At the optPBE-vdW level, ordered Cd0.2Hg0.8Se (space group I-4m2, no. 119) shows a formation energy per atom of -0.21 eV atom⁻¹.

According to hybrid DFT (HSE06), HgCd3Se4 (space group P-43m) (on the lattice of HgZn3Se4) has a frequency of the lowest Γ-point optical mode (negative values denote imaginary frequencies) of -34.23 1/cm.

According to PBEsol+U, Ba2V3O9 (space group P21, no. 4) ([001] axis strained uniaxially by +2.25%) has a maximum local spin moment of 1.006 μ_B.

According to DFT (PBEsol), ordered Cd0.5Zn0.5Te (space group Pmc21, no. 26) (remark: without LO-TO splitting) has an ω_max(Γ) of 179 1/cm.

At the hybrid DFT (HSE06) level, Ag2Al2SeS3 (space group C2) shows a highest Gamma-point phonon wavenumber of the calculated cell of 437.0 1/cm and an energy of mixing ΔE_mix (reference states: AgAlSe2 and AgAlS2, both in space group I-42d) of 3.742 meV per atom.

At the DFT-LDA level, Ba2Zn2As2O (space group I4/mmm) shows a density of states N(E) averaged over approximately EF ± 0.2 eV of 0.252 states/eV per atom.

At the DFT (PBEsol) level, InPd2Ga (space group Cmcm) shows a formation energy per atom of -0.55 eV atom⁻¹.

According to PET-OMAD-S (machine-learned potential), Ba2Sr3Pd (space group Immm, no. 71) (-0.8% (001) biaxial strain) (remark: without LO-TO splitting) has an ω_max(Γ) of 143 1/cm.

According to SCAN, InB5P6 (space group R3, no. 146) has a formation energy per atom of -0.21 eV atom⁻¹.

According to DFT (r2SCAN), TiPdAu (space group I4mm, no. 107) (-1.5% (110) biaxial strain) has an a of 3.346 Å, a c-axis lattice parameter of 8.384 Å, a calculated density of 12.43 g/cc, a ⟨dNN⟩ of 2.690 Å, a shortest Ti–neighbor distance in the first coordination shell of 2.678 Å and a maximum distance from Ti to its first-shell neighbors of 2.883 Å.

According to TASK, CdIn2O4 (cadmium indate) (space group P-42m, no. 111) has a calculated Eg of 2.15 eV.

According to DFT (PBEsol), Zr8Co2FeNi (space group P422, no. 89) has a density of states N(E) averaged over approximately EF ± 0.4 eV of 1.222 states/eV per atom, a G_Hill of 25.33 GPa, a VRH Young's modulus of 71.06 GPa, an elastic stiffness constant C11 of 175.0 GPa, an elastic stiffness constant C12 of 149.8 GPa and an elastic stiffness constant C13 of 83.51 GPa.

According to WC, V2Pd5Pt (space group I4/mmm, no. 139) (remark: not the ground state) has a magnetic moment per atom of 0.30 μB/atom.

According to DFT (PBEsol), LaPdMnGe2 (space group I-4m2, no. 119) (at 10 GPa) has a volume change of -7.526 %.

At the DFT (PBEsol) level, ScY2AlN4 (space group P2/m) shows a frequency of the lowest Γ-point optical mode (negative values denote imaginary frequencies) of 48.87 1/cm.

At the PET-OMat-S (machine-learned potential) level, Y4In3GaSe2 (space group Pm, no. 6) ([010] axis strained uniaxially by +1.6%) (remark: without LO-TO splitting) shows an ω_max(Γ) of 215 1/cm.

At the hybrid DFT (HSE06) level, BeCu2SnTe4 (space group I-4, no. 82) shows an atomic volume of 27.2 Å^3/atom.

At the DFT (r2SCAN) level, β-molybdenum disilicide (remark: without LO-TO splitting) shows an ω_max(Γ) of 419 1/cm. When MoSi2 (I4/mmm) is measured, the highest zone-centre phonon is 440 cm⁻¹ (Raman scattering).

According to BEEF-vdW, Sc4InAl (space group P-6m2) has an elastic stiffness constant C33 of 132.6 GPa, an elastic stiffness constant C44 of 43.92 GPa, a polycrystalline Poisson's ratio ν (Hill average) of 0.245, a longitudinal wave speed cL in a polycrystal of 5.559 km/s, a polycrystalline transverse sound velocity of 3.232 km/s and a Debye temperature (elastic) of 379.4 K.

At the r2SCAN+D4 level, Bi4Se4IBr2Cl (space group Cm, no. 8) (remark: doubtful: it includes the strain energy of another functional's geometry) shows a formation energy per atom of -0.70 eV atom⁻¹.

According to hybrid DFT (HSE06), Rb4PbP2 (space group R-3m) has a K0 of 11 GPa.

According to HSEsol, ordered ZnS0.375Se0.625 (space group R3m, no. 160) has a calculated direct band gap of 2.448 eV.

At the SCAN+rVV10 level, BaCdSe2O6 (space group R-3, no. 148) shows a calculated Eg of 4.34 eV.

According to DFT (r2SCAN), HfZr2 (space group P-6m2, no. 187) (remark: doubtful: two programs disagree under PBEsol) has a 300 K lattice-scattering resistivity along c of 49.54 μΩ-cm and an electron-phonon coupling strength λ of 0.600.